formula	space group	theory	remark	result	lab value
fct CoPt	-	HSE	doubtful: it relaxed to a cell whose proportions differ from the given one's by over 8%	density of states within about 0.2 eV of the Fermi energy 0.332 states/eV per atom; spin polarization near the Fermi level -33.11 %; maximum local spin moment 2.453 Bohr magnetons	ordered moment 1.7 μB (for Co, on a powder)
CuLa2Pd3Si4	P-4m2, #115	PET-OMAD-S (machine-learned potential)	-	C44 54.55 GPa; VRH Poisson's ratio 0.337; longitudinal acoustic velocity (polycrystalline average) 4.905 km/s; transverse wave speed c_T in a polycrystalline solid 2.435 km/s; Debye temperature (elastic) 312.7 K	-